formula; space group; case; functional; remark; result; experiment
hexagonal VHfN₂; P6̄m2; -; PBEsol; without LO-TO splitting; highest phonon wavenumber at q = 0 (without LO–TO splitting) 663 cm⁻¹; -
rhombohedral AlGaO₃; R3c; +1.6% (0001) biaxial strain, out-of-plane dimension fixed; PBE; -; electron band mass 0.30 m_0; -
willemite-II trisilicon tetranitride; -; -; PET-MAD-S 1.6+D3(BJ) (machine-learned potential); -; atomic volume 9 Å^3/atom; Si3N4 (P63/m): volume 10.42 Å³/atom (diffraction)
L12 AgCu₃; -; (001)-plane biaxial strain: -1%; LDA; doubtful; average Fermi velocity 8.482 10⁵ m/s; -
orthorhombic SnZnMg₁₄; Amm2; -; PBE; -; average DOS within approximately ±0.4 eV of the Fermi level 0.394 states/eV per atom; -
monoclinic Pb₄GeSn₃; P2; +2% [001] uniaxial strain, lateral dimensions fixed; LDA; -; "average DOS within approximately ±0.2 eV of the Fermi level 0.129 states/eV per atom; strain-induced change in total energy 2.460 meV per atom; axial stress under uniaxial loading (tensile positive) 1.178 GPa"; -
cubic perovskite PbSnO3; Pm-3m; on the lattice of CaSnO3; RPBE; doubtful; mh* (harmonic average over directions) 1.562 m_0; -
monoclinic Sn₂Ge₂SSe₇; Cm; -; r²SCAN+rVV10; -; calculated band-gap energy 0.2 eV; -
trigonal Mn₂SSe; P3m1; -; PBEsol; -; atomic volume 23 Å^3/atom; -
copper dibromide; -; two-dimensional (2D) nanosheet; LDA; -; min. optical phonon freq. at Γ (imag. as negative) 53.15 cm⁻¹; -
trigonal barium metaantimonate; P3̄1m; -; PBEsol; -; electron band mass 0.42 m_0; -
tetragonal CuCo₂; P4/mmm; -; PBEsol; -; "average DOS within approximately ±0.2 eV of the Fermi level 1.455 states/eV per atom; average Fermi velocity 2.331 10⁵ m/s; spin polarisation of the electronic states near the Fermi level -80.04 %; max. atomic spin moment ms 1.765 μ_B"; -